Simulation summary

| formula | space group | case | method | remark | result | experiment |
|---|---|---|---|---|---|---|
| ZnFeNiO4 | Imma, no. 74 | - | HSE06 | - | maximum local spin moment 1.857 Bohr magnetons | - |
| NaInO2 | R-3m, no. 166 | (0001)-plane biaxial strain: +1.6% | revPBE+D3 | - | theoretical bandgap 1.9 eV | unstrained NaInO2 (R-3m): band gap = 3.9 eV (powder) |
| W4Se7Te | Pm, no. 6 | (001)-plane biaxial strain: +1.6% | PET-OMat-S+D3(BJ) (machine-learned potential) | - | strain-induced change in total energy 6.621 meV/atom; average in-plane stress (tensile positive) 3.159 GPa | - |
| elpasolite Cs2LiYCl6 | - | P = 3 GPa | LDA | - | theoretical bandgap 4.6 eV | Cs2LiYCl6 (Fm-3m) at ambient pressure: band gap = 7.5 eV (estimate from optical spectroscopy) |
| tetragonal HfO2 | - | - | MACE-MPA-0 (machine-learned potential) | - | ΔE vs. fluorite phase -26.18 meV/atom | - |
| NbTe2 | - | 2D slab | PBEsol | doubtful | work function 4.7 eV | - |
| GeBi3SbTe7 | P3m1, no. 156 | - | LDA | doubtful: the gap is so narrow that the bands may be inverted | direction-averaged hole mass mh (harmonic mean) 0.086 m₀ | - |
| PbGe4Se3Te2 | R3m, no. 160 | (0001)-plane biaxial strain: +2.4% | PBEsol | - | average volume per atom 25 Å³ per atom | - |
| In2BSb3 | Imm2, no. 44 | - | LDA (VWN) | - | DOS within ~0.2 eV of EF 0.076 states/eV per atom | - |
| CaIrO3-type Ga2O3 | Cmcm, no. 63 | - | SevenNet-0+D3(BJ) (machine-learned potential) | - | average volume per atom 9 Å³ per atom | Ga2O3 (C2/m): volume = 10.44 Å³/atom (273 K, diffraction) |
| NbWMo2 | P2/m | -1% biaxial strain in the (001) plane | PET-OMat-S (machine-learned potential) | - | average volume per atom 16 Å³ per atom | - |
| GaSbO4 | P3121, no. 152 | - | PBE+D3(BJ) | - | average volume per atom 15 Å³ per atom | - |
| Mg2ZrGeO6 | R3, no. 146 | - | rigid-ion Morse (force field) | without LO-TO splitting | maximum zone-center phonon frequency (no LO-TO splitting) 816 cm⁻¹ | - |
| SiGe5N8 | Cc, no. 9 | - | LDA | doubtful: it includes the strain energy of another functional's geometry | enthalpy of formation -0.5 eV per atom | - |
| SnSi2Ge3 | I-4m2, no. 119 | (001)-plane biaxial strain: +0.75% | PET-OMat-S (machine-learned potential) | without LO-TO splitting | maximum zone-center phonon frequency (no LO-TO splitting) 366 cm⁻¹ | - |
| Li2HfWO6 | R3, no. 146 | uniaxial strain ε = +2.4% along [0001] | PBE | - | average volume per atom 11 Å³ per atom | - |